r²SCAN gives monoclinic zinc metagermanate (space group C2/c) a G-modulus of 49 GPa and a Young's modulus of 127 GPa.
SCAN gives orthorhombic silver metaantimonate (space group Cmcm) a volume per atom of 12.5 Å^3/atom. When AgSbO3 (Fd-3m) is measured, the volume is 13.44 Å³/atom (298 K, diffraction).
the study of a defect (r2SCAN+rVV10, against HSE06's band edges) gives the Ge_As defect in tetragonal RbCaAs (space group P4/nmm) a ΔH_f of the defect at E_F = E_VBM + E_g/2 in its most favorable growth limit of 0.99 eV, an acceptor-related emission peak energy of 1.03 eV and a classical carrier capture barrier ΔE_b of 0.91 eV.
r²SCAN gives the (011) surface of Ag13Zn2 (space group P-1) a γ_surf of 0.97 J/m^2.
r2SCAN+rVV10 gives cubic Ni3Bi2S2 (space group I213) a volume per atom of 17.9 Å^3/atom. Experimentally, Ni3Bi2S2 (C2/m) has a volume of 18.28 Å³/atom (diffraction).
r²SCAN predicts that monoclinic Nb9Ir26Zn9 (space group C2/m) has a net spin moment of 0.00 μB/atom.
r2SCAN+rVV10 gives tetragonal CsSrMgF5 (space group P4/nmm) a computed E_g (direct) of 6.63 eV.
a learned potential, on slabs that it relaxed and DFT didn't gives low-pressure magnesium boronitride a mean surface energy γ of the equilibrium morphology (slabs relaxed by ML force field, not by DFT) of 1.41 J/m^2, a Wulff area fraction of the main facet family from slabs relaxed with a machine-learning potential but not with DFT of 53 %, a flatness of the Wulff polyhedron based on surface slabs relaxed only with a machine-learned force field of 1, an equilibrium morphology elongation (slabs optimised with an ML potential, not with DFT) of 1.88 and a Wulff particle sphericity Ψ (surface slabs relaxed by a machine-learning force field, not DFT) of 0.90.
SCAN gives tetragonal Ba2SrCaF8 (space group I4/mmm) a volume per atom of 17.0 Å^3/atom.
r²SCAN predicts that PbHf2O6 (space group P321) has a volume per atom of 12.8 Å^3/atom.
r²SCAN gives the (110) surface of tetragonal NbZn2Al (space group P4/mmm) a workfunction of 4.21 eV.
DD-r2SCANH with spin-orbit coupling gives triclinic Li11CuMo6O24 (space group P1) a computed band-gap energy of 5.28 eV.
r2SCAN+rVV10 predicts that the (1-11) surface of TlBi15O8F32 (space group P1) has a γ_surf of 0.49 J/m^2.
r²SCAN gives NaCu4S3 (space group R-3m) a formation energy per atom of -0.49 eV/atom.
r2SCAN+rVV10 gives the (01-13) surface of trigonal Sr4Be2Sb2S3 (space group P-3m1) a γ_surf of 0.51 J/m^2.
LDA predicts that the (010) surface of monoclinic TaW2Co2NiB3 (space group P21/c) (non-spin-polarized) has a γ_surf of 4.00 J/m^2.